- CsTa8Si2Te8 in P4/m, tetragonal: r2SCAN+rVV10 average volume per atom 27.0 Å^3/atom
- LiMg3IrPtGa2 in P-3m1, trigonal, without spin polarization: r2SCAN+rVV10 average volume per atom 16.9 Å^3/atom
- PdO2 in Pnnm: r2SCAN+rVV10 average volume per atom 11.1 Å^3/atom
- LaCuSi in P6_3/mmc, hexagonal: r2SCAN average volume per atom 21.5 Å^3/atom [measured: volume 21.41 Å³/atom (diffraction)]
- Li5Bi4S9 in I4/mmm, tetragonal: r2SCAN+rVV10 average volume per atom 20.8 Å^3/atom
- MgHf4Nb6Sn4C8 in R-3m, rhombohedral: r2SCAN average volume per atom 14.8 Å^3/atom
- ZrTiO4 in P2/c, monoclinic: r2SCAN+rVV10 average volume per atom 12.8 Å^3/atom
- Nd3AcCu4O12 in Im-3, cubic: r2SCAN average volume per atom 11.4 Å^3/atom
- Ti2O3F2 in Cmmm, orthorhombic: r2SCAN+U+rVV10 average volume per atom 12.7 Å^3/atom
- TiCr4As3S in C2/m, monoclinic: PBEsol average volume per atom 13.9 Å^3/atom
- Lu2Ge2O7 in P2_1, monoclinic: r2SCAN average volume per atom 11.0 Å^3/atom [measured: Lu2Ge2O7 (P41212): volume 12.43 Å³/atom (diffraction)]
- Hf10InGa3C6Sb in P3m1, trigonal: PBEsol average volume per atom 15.9 Å^3/atom
- Pb2ZnSeF4 in Pmn2_1, orthorhombic: r2SCAN average volume per atom 18.9 Å^3/atom
- AgNb2Se4 in Pnnm, orthorhombic: r2SCAN average volume per atom 21.9 Å^3/atom
- RbLiNd2Mo4O16 in C2/c, monoclinic: r2SCAN average volume per atom 14.1 Å^3/atom [measured: volume 14.05 Å³/atom (diffraction)]
- BaPd2Se3 in P2_12_12_1, orthorhombic: r2SCAN average volume per atom 26.9 Å^3/atom
- Ag3NbO4 in C2/c, monoclinic: r2SCAN average volume per atom 13.9 Å^3/atom
- GeSi4C5 in P21: r2SCAN average volume per atom 10.6 Å^3/atom
- Sr3CdO4 in I-43m, cubic: r2SCAN average volume per atom 16.0 Å^3/atom
- MgZn2-type ErRe2: r2SCAN average volume per atom 18.2 Å^3/atom
- ReAu3AlSi in P4/nmm: r2SCAN average volume per atom 15.5 Å^3/atom
- Ba3SrGa2Sb2O12 in P6_3mc, hexagonal: r2SCAN average volume per atom 13.2 Å^3/atom
- CuInSe2 in Pna2_1, orthorhombic: r2SCAN+rVV10 average volume per atom 24.2 Å^3/atom [measured: CuInSe2 (I-42d): volume 24.24 Å³/atom (diffraction)]
- KLaV2O7 in Cmcm, no spin: r2SCAN average volume per atom 21.0 Å^3/atom